Calculated properties

* SbGaNAs in #25: GGA-PBE lowest optical-branch frequency at the BZ center (negative for an imaginary mode) 84.81 1/cm
* LaBrCl₂ in #6, +3% [100] uniaxial strain: SevenNet-0 (machine-learned potential) cell volume per atom 29.4 Å³ per atom
* GaAl2As3 in I-4m2: PET-OMAD-S (machine-learned potential) arithmetic mean of the Voigt and Reuss shear moduli 36.57 GPa, VRH Young's modulus 92.61 GPa
* 4H-Ge in P63/mmc, +2.25% shear strain between [1-100] and [0001]: LDA (remark: without LO-TO splitting) maximum zone-center phonon frequency (no LO-TO splitting) 297 1/cm; vs measured: unstrained Ge (diamond cubic, Fd-3m): highest zone-centre phonon = 300.5 cm⁻¹ (300 K, micro-Raman spectroscopy)
* sodium peroxide in #71, -1.2% isotropic strain within the (010) plane: r2SCAN+D3(BJ) reciprocal of the direction-averaged inverse hole effective mass 2.725 m_e, E_strain 1.352 meV/atom, direction-averaged in-plane stress σip (positive for tension) -1.345 GPa
* KCuMnS2 in I-4m2: GGA-PBEsol cell volume per atom 19.8 Å³ per atom
* In₄Ga₂Sb₃As₃ in #8: revTPSS (remark: doubtful: it includes the strain energy of another functional's geometry) formation energy per atom -0.09 eV atom⁻¹
* Fe5Pt3Ni2 in P4/mmm, -3% biaxial strain in the (100) plane: SevenNet-0 (machine-learned potential) E_strain 18.75 meV/atom, direction-averaged in-plane stress σip (positive for tension) -7.589 GPa
* rock salt tantalum carbide in #225: GGA-PBEsol unit-cell parameter a 4.443 Å, calculated density 14.61 g/cm3, mean distance to the closest neighbouring atom 2.222 Å; vs measured: a = 4.45 Å, density = 14.5 g/cm³ (NaCl type, X-ray density)
* In₃Ga₃Al₂N₈ in #8: GGA-PBE cell volume per atom 13.0 Å³ per atom
* Li₁₂CrMoN₈ in #115: PET-OMat-S (machine-learned potential) single-crystal elastic constant C44 64.89 GPa, Poisson's ratio (Hill) 0.175, polycrystalline longitudinal elastic wave velocity vl 8.051 km/s, transverse elastic wave velocity in the polycrystal 5.052 km/s, Debye temperature from elastic constants 780.1 K
* BiVSi₂S₂ in #99: GGA-PBE mean density of states in a window of roughly ±0.2 eV centred on EF 0.501 states/eV per atom, spin polarisation near the Fermi level 51.19 %, maximum local spin moment 1.016 μB